| Compound | Space group | Case | Method | Remark | Result | measured |
|---|---|---|---|---|---|---|
| Ag5Al | P4/mmm | external pressure of 1.5 GPa | PET-MAD-S 1.6 (machine-learned potential) | - | softest optical mode frequency at q = 0 (negative if unstable) 62.33 cm-1 | - |
| TiGe | Pnma | - | PBEsol | - | DOS within ~0.2 eV of E_F 0.301 states/eV per atom | - |
| dehydroxylated pyrophyllite (Al2Si4O11) | P-1 | under biaxial strain of +1.5% in the (001) plane | GW (G0W0 from PBEsol) | - | calculated bandgap energy 7.1 eV | - |
| TaMo6 | R-3m | - | EAM (force field) | - | volume 16 Å3/atom | - |
| LiGeSb | P63mc | - | MACE-MPA-0 (machine-learned potential) | - | softest optical mode frequency at q = 0 (negative if unstable) 26.43 cm-1 | - |
| TiCoAl2 | P4/mmm | - | LAK | - | volume 14 Å3/atom | - |
| BaCuAs2 | Cmcm | lattice fixed to that of BaPdAs2 | r²SCAN | - | softest optical mode frequency at q = 0 (negative if unstable) 63.84 cm-1 | - |
| Ga2As2STe5 | R3m | - | LDA | doubtful: it includes the strain energy of another functional's geometry | enthalpy of formation -0.1 eV per atom | - |
| MnRhPtAl | F-43m | lattice fixed to that of MnCoPtAl | r²SCAN | - | softest optical mode frequency at q = 0 (negative if unstable) 183.3 cm-1 | - |
| GaCl2Br | C2/m | external pressure of 1.5 GPa | r2SCAN+D3(BJ) | without LO-TO splitting | top zone-centre optical mode 439 cm-1 | - |
| chalcopyrite-type CuPN2 | - | +2.4% strain along the [001] axis, no transverse cell relaxation | TM | - | energy relative to the unstrained structure 5.244 meV atom⁻¹; uniaxial stress (tension positive) 8.163 GPa | - |
| Nb4Se3S5 | Cm | - | rVV10 | - | softest optical mode frequency at q = 0 (negative if unstable) 109.0 cm-1 | - |
| Pd7Li | Fm-3m | on the lattice of Pd7Ni | LDA | - | DOS within ~0.2 eV of E_F 1.431 states/eV per atom | - |
| MgTiTa | P4/nmm | - | HSE06 | - | DOS within ~0.2 eV of E_F 0.628 states/eV per atom | - |
| Ba10CaLa | I4/mmm | - | HSE06 | doubtful: it relaxed to a cell whose proportions differ from the given one's by over 8% | volume 63 Å3/atom | - |
| SrSnSe2 | R-3m | - | HSE06 | - | calculated lowest direct bandgap 1.589 eV | - |
| InHgBi2As2 | Pm | - | r²SCAN | - | DOS within ~0.2 eV of E_F 0.403 states/eV per atom; Hill-averaged shear modulus G_H 13.19 GPa; E_VRH 35.36 GPa; ν_VRH 0.341; longitudinal wave speed c_L in a polycrystal 2.476 km/s; polycrystalline shear wave velocity 1.217 km/s | - |
| ordered Mg1.5Zn0.5Au | P4/mmm | - | HSE06 | - | DOS within ~0.2 eV of E_F 0.216 states/eV per atom | - |
| TlPbGaH6 | P3m1 | - | PET-MAD-S 1.6 (machine-learned potential) | without LO-TO splitting | top zone-centre optical mode 1538 cm-1 | - |
| NiCo2SiGe | P-6m2 | at 6 GPa | HSE06 | - | calculated bandgap energy 0.0 eV | - |
| Zr2Ni2Sn | Cmmm | - | LDA | - | volume 17 Å3/atom | Zr2Ni2Sn (P4/mbm): volume 17.05 Å³/atom (diffraction) |
| Sr2ZnO3 | Immm | lattice fixed to that of Ca2ZnO3 | PBEsol | - | calculated bandgap energy 3.1 eV | - |
| SrAgI2Br | C2 | lattice fixed to that of BaAgI2Br | PBEsol+D3(BJ) | - | calculated bandgap energy 2.6 eV | - |
| YCoC | P4_2/mmc | - | PBEsol | - | DOS within ~0.4 eV of E_F 0.679 states/eV per atom; spin polarisation in the vicinity of the Fermi level -22.18 %; maximum local spin moment 0.330 Bohr magnetons | - |